{"formula": "KLiCdS2", "sg": "I-4m2", "xc": "DFT-LDA", "remark": "without LO-TO splitting", "highest Γ-point phonon frequency [cm⁻¹]": 385}
{"formula": "AuCuNNi₂", "sg": "P4/mmm, #123", "xc": "HSE", "remark": "without LO-TO splitting", "highest Γ-point phonon frequency [cm⁻¹]": 594}
{"formula": "CsIrTe₂", "sg": "R3̄m, #166", "case": "+0.75% uniaxial deformation along [0001]", "xc": "GGA-PBEsol", "remark": "without LO-TO splitting", "highest Γ-point phonon frequency [cm⁻¹]": 176}
{"formula": "PtRuW₂", "sg": "P4/mmm, #123", "xc": "HSE", "remark": "without LO-TO splitting", "highest Γ-point phonon frequency [cm⁻¹]": 225}
{"formula": "karrooite (MgO₅Ti₂)", "xc": "r²SCAN", "remark": "without LO-TO splitting", "highest Γ-point phonon frequency [cm⁻¹]": 790, "experimental value": "highest zone-centre phonon = 784 cm⁻¹ (at room temperature, by Raman spectroscopy, on a powder)"}
{"formula": "Ag₃CaGa₂", "sg": "Cmmm, #65", "case": "under biaxial strain of +2% in the (001) plane", "xc": "GGA-PBEsol", "remark": "without LO-TO splitting", "highest Γ-point phonon frequency [cm⁻¹]": 213}
{"formula": "HgZn3STe3", "sg": "P3m1", "case": "+0.8% biaxial strain in the (10-10) plane", "xc": "Stillinger-Weber (force field)", "remark": "without LO-TO splitting", "highest Γ-point phonon frequency [cm⁻¹]": 398}
{"formula": "Au₈HfZr", "sg": "P4/m, #83", "xc": "PET-OMat-S (machine-learned potential)", "remark": "without LO-TO splitting", "highest Γ-point phonon frequency [cm⁻¹]": 165}
{"formula": "AlPdRhZn", "sg": "P4mm, #99", "case": "under 12 GPa", "xc": "DFT-LDA", "remark": "without LO-TO splitting", "highest Γ-point phonon frequency [cm⁻¹]": 370}
{"formula": "As₂Be₂LiNa", "sg": "P3̄m1, #164", "xc": "PET-OMAD-S (machine-learned potential)", "remark": "without LO-TO splitting", "highest Γ-point phonon frequency [cm⁻¹]": 591}
{"formula": "ZrTe", "sg": "P-6m2", "case": "+1.5% uniaxial strain along [11-20], other dimensions held", "xc": "HSE", "remark": "without LO-TO splitting", "highest Γ-point phonon frequency [cm⁻¹]": 209}
{"formula": "NbPt2", "sg": "Immm", "case": "-1.6% biaxial strain in the (001) plane", "xc": "HSE", "remark": "without LO-TO splitting", "highest Γ-point phonon frequency [cm⁻¹]": 214}
{"formula": "Se₃Y₂", "sg": "R3̄c, #167", "case": "same cell size and shape as La₂Se₃", "xc": "GGA-PBEsol", "remark": "without LO-TO splitting", "highest Γ-point phonon frequency [cm⁻¹]": 178}
{"formula": "NaCl-type InSe", "case": "under biaxial strain of +1.5% in the (001) plane", "xc": "vdW-DF3-opt2", "remark": "doubtful: the k-mesh, or the interpolation on it, may be too coarse; without LO-TO splitting", "highest Γ-point phonon frequency [cm⁻¹]": 116, "experimental value": "unstrained InSe (γ (3R), R3m): highest zone-centre phonon = 225 cm⁻¹ (single crystal, A1 nonpolar mode, Raman scattering)"}
{"formula": "GeO₄Zr", "sg": "I4₁/amd, #141", "case": "under biaxial strain of -1% in the (001) plane", "xc": "r²SCAN", "remark": "without LO-TO splitting", "highest Γ-point phonon frequency [cm⁻¹]": 925, "experimental value": "unstrained GeO4Zr (I41/a): highest zone-centre phonon = 802 cm⁻¹ (powder, Raman spectroscopy)"}
{"formula": "AgAsS", "sg": "Pnma", "xc": "r²SCAN", "remark": "without LO-TO splitting", "highest Γ-point phonon frequency [cm⁻¹]": 394}
{"formula": "CdTe₆Zn₅", "sg": "P3m1, #156", "xc": "r²SCAN", "remark": "without LO-TO splitting", "highest Γ-point phonon frequency [cm⁻¹]": 198}
{"formula": "NbNi", "sg": "P2₁/m, #11", "case": "same cell size and shape as NiHf", "xc": "SevenNet-l3i5 (machine-learned potential)", "remark": "doubtful; without LO-TO splitting", "highest Γ-point phonon frequency [cm⁻¹]": 204}
{"formula": "HfO₄Sn", "sg": "C2/c, #15", "case": "under biaxial strain of +1.5% in the (100) plane, other dimensions fixed", "xc": "GGA-PBEsol", "remark": "without LO-TO splitting", "highest Γ-point phonon frequency [cm⁻¹]": 684}
{"formula": "B2PAs", "sg": "P-4m2", "xc": "PET-OMat-S (machine-learned potential)", "remark": "without LO-TO splitting", "highest Γ-point phonon frequency [cm⁻¹]": 746}
{"formula": "AlGeIn₃O₈", "sg": "Cm, #8", "xc": "MACE-MPA-0+D3(BJ) (machine-learned potential)", "remark": "without LO-TO splitting", "highest Γ-point phonon frequency [cm⁻¹]": 725}
{"formula": "Ga₃In₃SSe₅", "sg": "Cm, #8", "case": "under biaxial strain of +1.5% in the (001) plane", "xc": "r²SCAN+D3(BJ)", "remark": "without LO-TO splitting", "highest Γ-point phonon frequency [cm⁻¹]": 319}
{"formula": "α-Sn", "sg": "Fd3̄m, #227", "case": "under biaxial strain of +3% in the (001) plane", "xc": "r²SCAN", "remark": "without LO-TO splitting", "highest Γ-point phonon frequency [cm⁻¹]": 181, "experimental value": "Sn (alpha-Sn, diamond structure, Fd-3m): highest zone-centre phonon = 197 cm⁻¹ (film, Raman spectroscopy)"}
{"formula": "Ag₂Al₃Zn₃", "sg": "R32, #155", "xc": "PET-OMAD-S (machine-learned potential)", "remark": "without LO-TO splitting", "highest Γ-point phonon frequency [cm⁻¹]": 366}
{"formula": "Al₂Au₃Zn", "sg": "P4/mmm, #123", "xc": "HISS", "remark": "without LO-TO splitting", "highest Γ-point phonon frequency [cm⁻¹]": 267}
{"formula": "Nb6Cr", "sg": "C2/m", "xc": "r²SCAN", "remark": "without LO-TO splitting", "highest Γ-point phonon frequency [cm⁻¹]": 231}
{"formula": "chalcopyrite Sb₂SnZn", "case": "under biaxial strain of +1.5% in the (110) plane, other dimensions fixed", "xc": "GGA-PBEsol", "remark": "without LO-TO splitting", "highest Γ-point phonon frequency [cm⁻¹]": 193}
{"formula": "Mg2Zn2S3Te", "sg": "P3m1", "case": "at 2 GPa", "xc": "PET-MAD-S 1.6 (machine-learned potential)", "remark": "without LO-TO splitting", "highest Γ-point phonon frequency [cm⁻¹]": 417}
{"formula": "BaO₆Ta₂", "sg": "P3̄1m, #162", "case": "under biaxial strain of -0.8% in the (0001) plane", "xc": "r²SCAN", "remark": "without LO-TO splitting", "highest Γ-point phonon frequency [cm⁻¹]": 781}
{"formula": "Ba₂FeO₆Zr", "sg": "Fm3̄m, #225", "xc": "GGA-PBEsol", "remark": "doubtful; without LO-TO splitting", "highest Γ-point phonon frequency [cm⁻¹]": 738}
{"formula": "Al₂InNP₂", "sg": "Imm2, #44", "xc": "PET-OMAD-S (machine-learned potential)", "remark": "without LO-TO splitting", "highest Γ-point phonon frequency [cm⁻¹]": 699}
{"formula": "Co₂Fe₃Ni", "sg": "Cmmm, #65", "case": "same cell size and shape as Fe₃PtCo₂", "xc": "GGA-PBEsol", "remark": "without LO-TO splitting", "highest Γ-point phonon frequency [cm⁻¹]": 266}